crystal & space group & case & method & result & experimental value \\
\hline
Hf$_3$ZrN & Cm & - & r²SCAN+rVV10 & ρ$_{calc}$ 11.42 g/cm3; energy relative to competing phases 41 meV/atom; cohesion energy 7.00 eV atom⁻¹; electronic density of states at the Fermi level N(E$_F$) 0.30 per eV per atom & - \\
PdAlO2 & R-3m & - & r²SCAN & ρ$_{calc}$ 6.63 g/cm3; energy relative to competing phases -11 meV/atom; cohesion energy 5.57 eV atom⁻¹; electronic density of states at the Fermi level N(E$_F$) 0.11 per eV per atom & - \\
Sc$_4$TeS$_2$ & R$\bar{3}$m & - & r²SCAN & ρ$_{calc}$ 4.17 g/cm3; energy relative to competing phases 65 meV/atom; cohesion energy 5.02 eV atom⁻¹; electronic density of states at the Fermi level N(E$_F$) 0.40 per eV per atom & - \\
Zr$_2$Ni$_3$ & Cmcm & - & r²SCAN & ρ$_{calc}$ 7.94 g/cm3; energy relative to competing phases 94 meV/atom; cohesion energy 5.41 eV atom⁻¹; electronic density of states at the Fermi level N(E$_F$) 0.64 per eV per atom & Zr2Ni3 (amorphous): density 7.81 g/cm³ \\
tetradymite (Bi$_{14}$Te$_{13}$S$_8$) & R$\bar{3}$ & - & r²SCAN+rVV10 & ρ$_{calc}$ 7.23 g/cm3; energy relative to competing phases 17 meV/atom; cohesion energy 2.98 eV atom⁻¹ & - \\
Cu$_5$Au$_4$ & I4/mmm & - & r²SCAN & ρ$_{calc}$ 14.30 g/cm3; energy relative to competing phases 9 meV/atom; cohesion energy 3.73 eV atom⁻¹; electronic density of states at the Fermi level N(E$_F$) 0.26 per eV per atom & - \\
CdGaSbSe & R3m & - & r²SCAN+rVV10 & ρ$_{calc}$ 5.59 g/cm3; energy relative to competing phases 13 meV/atom; cohesion energy 2.92 eV atom⁻¹ & - \\
LaPd$_2$Sb$_2$ & P4/nmm & - & r²SCAN+rVV10 & ρ$_{calc}$ 8.72 g/cm3; energy relative to competing phases -16 meV/atom; cohesion energy 4.70 eV atom⁻¹; electronic density of states at the Fermi level N(E$_F$) 0.34 per eV per atom & - \\
LiNdBi & Pnma & - & r²SCAN+rVV10 & ρ$_{calc}$ 7.82 g/cm3; energy relative to competing phases 6 meV/atom; electronic density of states at the Fermi level N(E$_F$) 0.13 per eV per atom & - \\
CuNi$_3$O$_6$ & P$\bar{1}$ & - & r²SCAN & ρ$_{calc}$ 5.46 g/cm3; energy relative to competing phases 27 meV/atom; cohesion energy 4.44 eV atom⁻¹; electronic density of states at the Fermi level N(E$_F$) 0.16 per eV per atom & - \\
MgGa$_2$SnN$_4$ & I$\bar{4}$2m & - & r²SCAN & ρ$_{calc}$ 5.59 g/cm3; energy relative to competing phases 44 meV/atom; cohesion energy 4.26 eV atom⁻¹ & - \\
KMgBi & P4/nmm & - & r²SCAN & ρ$_{calc}$ 4.50 g/cm3; energy relative to competing phases -148 meV/atom; cohesion energy 2.24 eV atom⁻¹ & - \\
YAgTe$_2$ & P$\bar{4}$2$_1$m & - & r²SCAN+rVV10 & ρ$_{calc}$ 6.39 g/cm3; energy relative to competing phases 2 meV/atom; cohesion energy 4.20 eV atom⁻¹ & density 6.45 g/cm³ (tetragonal, AgGdTe2 type, X-ray) \\
Zr3Ru3Ge2B & P-62m & - & r²SCAN & ρ$_{calc}$ 8.79 g/cm3; energy relative to competing phases 13 meV/atom; cohesion energy 6.38 eV atom⁻¹; electronic density of states at the Fermi level N(E$_F$) 0.35 per eV per atom & - \\
Zr$_{10}$Al$_6$N$_2$Cl & C2/m & spin-restricted & r²SCAN & ρ$_{calc}$ 5.46 g/cm3; cohesion energy 5.47 eV atom⁻¹; electronic density of states at the Fermi level N(E$_F$) 0.657 per eV per atom & - \\
La$_3$MgN & Pm$\bar{3}$m & - & r²SCAN & ρ$_{calc}$ 5.43 g/cm3; energy relative to competing phases -35 meV/atom; cohesion energy 4.37 eV atom⁻¹; electronic density of states at the Fermi level N(E$_F$) 0.86 per eV per atom & - \\
ZrMoN2 & P63/mmc & - & r²SCAN & ρ$_{calc}$ 8.20 g/cm3; energy relative to competing phases 343 meV/atom; cohesion energy 6.16 eV atom⁻¹; electronic density of states at the Fermi level N(E$_F$) 0.26 per eV per atom & - \\
Mg$_2$IrCu$_3$ & R$\bar{3}$m & - & GGA-PBEsol & ρ$_{calc}$ 8.33 g/cm3; energy relative to competing phases -15 meV/atom; electronic density of states at the Fermi level N(E$_F$) 0.44 per eV per atom & - \\
chalcopyrite ZnGeAs$_2$ & - & - & r²SCAN & ρ$_{calc}$ 5.29 g/cm3; energy relative to competing phases -61 meV/atom; cohesion energy 2.99 eV atom⁻¹ & density 5.26 g/cm³ (298 K, pycnometry) \\
Bi3InS6 & P21/m & - & r²SCAN+rVV10 & ρ$_{calc}$ 6.12 g/cm3; energy relative to competing phases 21 meV/atom; cohesion energy 3.37 eV atom⁻¹ & - \\
Sb$_4$SeS$_2$ & R$\bar{3}$m & - & r²SCAN+D4 & ρ$_{calc}$ 5.49 g/cm3; energy relative to competing phases 72 meV/atom; electronic density of states at the Fermi level N(E$_F$) 0.03 per eV per atom & - \\
bcc Fe & Im$\bar{3}$m & - & r²SCAN & ρ$_{calc}$ 7.88 g/cm3; energy relative to competing phases 0 meV/atom; cohesion energy 4.66 eV atom⁻¹; electronic density of states at the Fermi level N(E$_F$) 0.73 per eV per atom & density 7.87 g/cm³ (α), cohesive energy 4.32 eV per atom (with the zero-point energy taken out) \\
AgCd$_2$AlS$_4$ & I$\bar{4}$2m & - & r²SCAN+rVV10 & ρ$_{calc}$ 4.41 g/cm3; energy relative to competing phases 0 meV/atom; cohesion energy 3.58 eV atom⁻¹ & - \\
GaSiTe & R-3m & - & r²SCAN & ρ$_{calc}$ 4.53 g/cm3; energy relative to competing phases 28 meV/atom; cohesion energy 3.53 eV atom⁻¹ & - \\